With PBEsol, we obtain for MgO$_{5}$TiZr (space group Amm2) (+4.5% shear strain between [100] and [010]) (remark: doubtful) a mean electron effective mass of 2.90 m_e. With PBE+D2, we obtain for TiO$_{2}$ (titanium(IV) oxide) (space group Fd$\bar{3}$m) a calculated smallest direct gap of 3.304 eV. In experiments on TiO2 (anatase, I41/amd), the smallest direct gap is 3.98 eV (experiment quoted from earlier work).